Simulation summary

When ordered Mg0.75Zn0.25O (space group P4/mmm, no. 123) (-3% axial strain in the [001] direction) is calculated with PET-OMAD-S (machine-learned potential), the strain energy per atom is 6.842 meV atom⁻¹ and the longitudinal stress in uniaxial tension (+) or compression (−) is -8.017 GPa.

When ordered Sn0.25Ge0.75Se (space group Pm, no. 6) (shear strain of +1.12% between the [010] and [001] directions) is calculated with HSE06@PBE, the theoretical energy band gap is 1.07 eV.

We ran PBEsol on In2PSb (space group R-3m) (+3% biaxial strain in the (0001) plane, other dimensions held) and found that its average nearest-neighbor distance is 2.859 angstrom, its minimum first-shell coordination distance d_min of P is 2.781 angstrom and its d_max from P to its first coordination shell is 2.781 angstrom.

We ran PBE on Mo3W2HfN6 (space group P-3m1, no. 164) and found that its DOS near EF (about ±0.4 eV) is 0.395 states/eV per atom.

We ran PBE+U on ZnMn3ScO8 (space group P63mc, no. 186) and found that its E_f is -2.26 eV atom⁻¹.

When Cr (space group Im-3m) is calculated with WC, the atomic volume is 11.2 Å³/atom. Measurements on it find a volume of 11.99 Å³/atom (diffraction).

When ordered Si0.5Ge0.5 (space group P3m1, no. 156) (pressure: 4 GPa) is calculated with PBEsol, the atomic volume is 20.5 Å³/atom.

When ZnSiN2 (space group R3m, no. 160) is calculated with PBE+D3(BJ), the lattice parameter along the a axis is 3.060 angstrom, the unit-cell edge length c is 15.56 angstrom, the ρ is 4.797 g/cm3, the average nearest-neighbor distance is 1.779 angstrom, the minimum first-shell coordination distance d_min of N is 1.650 angstrom and the d_max from N to its first coordination shell is 2.099 angstrom.